crystal & symmetry & case & theory & energy of formation [eV per atom] & measured \\
\hline
KSc$_{2}$AsS$_{2}$ & No. 164 & - & r2SCAN+rVV10 & -1.90 & - \\
CaSc$_{7}$In$_{8}$HTe$_{16}$ & No. 1 & no spin & r2SCAN+rVV10 & -0.94 & - \\
ordered WTe$_{1.5}$Se$_{0.5}$ & No. 187 & - & r2SCAN+rVV10 & -0.19 & - \\
Be$_{4}$TeO$_{7}$ & No. 186 & - & r²SCAN & -2.36 & - \\
IrGe & No. 62 & - & r²SCAN & -0.34 & formation enthalpy = -66.21 kJ/mol, or -0.3431 eV/atom (direct synthesis calorimetry) \\
ordered ZnSe$_{0.5}$S$_{0.5}$ & No. 115 & - & HSE06 & -0.91 & - \\
M'-yttrium tantalate & No. 13 & - & r²SCAN & -3.56 & formation enthalpy = -2067 kJ/mol (M' monoclinic, powder, 298 K, oxide melt solution calorimetry with literature oxide enthalpies) \\
NaTaW3S8 & P63/mmc & - & r²SCAN & -1.08 & - \\
Mn$_{8}$Co$_{13}$Sb$_{8}$ & No. 216 & - & r²SCAN & -0.13 & - \\
K$_{2}$CdSiO$_{4}$ & No. 82 & - & r²SCAN & -2.21 & - \\
LiCu7Mo3O16(ClO4) & P1 & - & HSE06 & -1.10 & - \\
TlBi$_{4}$In$_{7}$S$_{18}$ & No. 6 & - & HSE06+D3 & -0.58 & - \\
Cd2TiS4 & I-42m & - & HSE06+D3 & -0.89 & - \\
ZrMnGe & P4/nmm & - & r²SCAN & -0.67 & - \\
orthorhombic lithium indium sulfide & - & - & r2SCAN+rVV10 & -1.12 & - \\
BiSb$_{3}$O$_{4}$(AsO$_{4}$)$_{4}$ & No. 1 & - & r2SCAN+D4 & -1.33 & - \\
TaAl$_{2}$Si & No. 139 & - & r²SCAN & -0.23 & - \\
Sr$_{3}$SnO$_{4}$(O$_{2}$) & No. 14 & - & r²SCAN & -2.45 & - \\
LiRe$_{2}$Al & No. 99 & - & PBEsol & -0.06 & - \\
NaLi4Ti10B24 & P6/mmm & - & r²SCAN & -0.90 & - \\
LiTl$_{4}$F$_{5}$ & No. 87 & - & r²SCAN & -2.13 & - \\
Y5Ni6 & Cmmm & - & r²SCAN & -0.37 & - \\
Ac$_{2}$Si$_{2}$S$_{7}$ & No. 92 & - & HSE06 & -1.45 & - \\
Rb$_{2}$MgS$_{3}$ & No. 2 & - & r2SCAN+rVV10 & -1.28 & - \\
W$_{2}$SiS$_{6}$ & No. 3 & - & r2SCAN+rVV10 & -0.83 & - \\
La5Zn2O2 & Ima2 & - & r2SCAN+rVV10 & -1.47 & - \\
Ga2Cr11S16 & C2/m & - & r²SCAN & -0.93 & - \\
KSc$_{4}$Zr$_{6}$C$_{9}$F$_{2}$ & No. 166 & - & r2SCAN+rVV10 & -1.26 & - \\
CrTi(BO3)2 & R-3 & - & r2SCAN+U & -2.76 & - \\
LiAlC & No. 186 & no spin & r²SCAN & -0.06 & - \\
CsPtCuC4 & Cmme & - & r2SCAN+rVV10 & -0.06 & - \\
LiTl$_{3}$Ag$_{2}$Mg$_{2}$Hg$_{2}$S$_{10}$ & No. 21 & - & r²SCAN & -0.60 & - \\